## Mg3Y3Pt2Al in P-62m
PBEsol results
volume: 21 Å³ per atom

## In2Sn7 in P-31m
PET-MAD-S 1.6 (machine-learned potential) results
volume: 27 Å³ per atom

## Cr5Al in P4/mmm
PBEsol results
remark: doubtful
volume: 12 Å³ per atom

## La3YNi4O10 in Pm
HSE06 results
volume: 13 Å³ per atom

## Ba2AgLiTe2F2 in P-4m2
PET-MAD-S 1.6 (machine-learned potential) results
volume: 25 Å³ per atom

## Zr4In2N in I41/amd
PBEsol results
volume: 19 Å³ per atom

## Cd4SnS5 in I4/mmm
MACE-MPA-0 (machine-learned potential) results
volume: 22 Å³ per atom

## WCo in R-3m
EAM (force field) results
volume: 14 Å³ per atom

## SrPb2SnTe4 in P4/mmm
PBEsol results
volume: 34 Å³ per atom

## Fe5Ir4 in I4/mmm
HSE06 results
remark: not the ground state
volume: 14 Å³ per atom

## Nb6Ag3Hg in Amm2
r²SCAN results
volume: 18 Å³ per atom

## Ti2VMo2 in R-3m
r²SCAN results
volume: 15 Å³ per atom

## FrLi2As in Pmmn
r²SCAN results
volume: 28 Å³ per atom

## RaPo3 in P4/mbm
HSE06 results
volume: 39 Å³ per atom

## Sn2GeSi in P2_1/m
SevenNet-0+D3(BJ) (machine-learned potential) results
volume: 28 Å³ per atom

## MgSc2Br6 in C2/m
rVV10 results
volume: 27 Å³ per atom

## AgInSe2 in Fdd2
PBEsol results
volume: 27 Å³ per atom
observed: AgInSe2 (I-42d): volume 27.00 Å³/atom (diffraction)

## RhAu8 in I4/mmm
PET-OMat-S (machine-learned potential) results
volume: 17 Å³ per atom

## Ru6Co6CuNi3 in Fmm2
PBEsol results
volume: 12 Å³ per atom

## TbPdIn in P-62m
MACE-MPA-0 (machine-learned potential) results
volume: 22 Å³ per atom

## Zr6IrBi2 in P-62m
PET-OMat-S (machine-learned potential) results
volume: 23 Å³ per atom

## MgAl2GeN4 in Amm2
LDA results
volume: 11 Å³ per atom

## CdHg3ZnTe5 in R3m
r²SCAN results
volume: 34 Å³ per atom

## Ba2UCoO6 in Fm-3m
r²SCAN results
volume: 15 Å³ per atom

## wurtzite HgS in P63mc
r²SCAN results
volume: 26 Å³ per atom
observed: HgS (F-43m): volume 25.05 Å³/atom (diffraction)

## FeCoB2 in Pmc2_1
PET-OMat-S (machine-learned potential) results
volume: 8 Å³ per atom

## TiNb3NiCu3 in Pmm2
SevenNet-0 (machine-learned potential) results
remark: doubtful: it relaxed to a cell whose proportions differ from the given one's by over 8%
volume: 15 Å³ per atom

## RaFAt in P4/nmm
PBEsol results
volume: 31 Å³ per atom

## AuBiO2 in P2_1/m
HSE06 results
volume: 18 Å³ per atom

## BaMg2Au3 in P4/mmm
PBEsol results
volume: 21 Å³ per atom

## La2LuScO6 in P3m1
r²SCAN+rVV10 results
volume: 14 Å³ per atom

## Ti6Ga2O in Fm-3m
r²SCAN results
volume: 15 Å³ per atom